Simulation summary

MACE-MPA-0 (machine-learned potential) run on V2NiCu (space group P4/mmm) finished: lowest optical phonon at the zone centre (negative if imaginary) = 116.5 cm⁻¹
r²SCAN run on B2NP (space group P-4m2), biaxially strained by -1.5% in the (110) plane finished: lowest optical phonon at the zone centre (negative if imaginary) = 271.0 cm⁻¹
HSE run on MgScZnGa (space group Pmmm) finished: lowest optical phonon at the zone centre (negative if imaginary) = 85.30 cm⁻¹
HSE run on SrAu2Sn (space group R-3m) finished: lowest optical phonon at the zone centre (negative if imaginary) = 49.05 cm⁻¹
GGA-PBEsol run on rhombohedral LaAlO3 finished: lowest optical phonon at the zone centre (negative if imaginary) = 25.92 cm⁻¹, mean lattice thermal conductivity at 300 K = 8.326 W/(m K), lattice thermal conductivity across the c axis at 300 K = 7.626 W/(m K), lattice thermal conductivity along the c axis at 300 K = 9.725 W/(m K), mean lattice thermal conductivity at 300 K with a single isotope of each element = 8.333 W/(m K); vs expt.: thermal conductivity 9 W/(m K) (295 K), thermal conductivity 0.32 W/(cm K) (single crystal, substrate at superconducting YBCO bolometer operating temperature), thermal conductivity 11.5 W/(m K) (295 K, dc heated bar)
HSE run on BeGaAlTe4 (space group I-4), +1.6% biaxial strain in the (001) plane, other dimensions held finished: lowest optical phonon at the zone centre (negative if imaginary) = 72.71 cm⁻¹
GGA-PBEsol run on HfRu2B2 (space group I4/mmm), at 12 gigapascals finished: lowest optical phonon at the zone centre (negative if imaginary) = 136.3 cm⁻¹
SevenNet-0 (machine-learned potential) run on Zr2Ta2CN (space group P2/m) finished: lowest optical phonon at the zone centre (negative if imaginary) = 98.43 cm⁻¹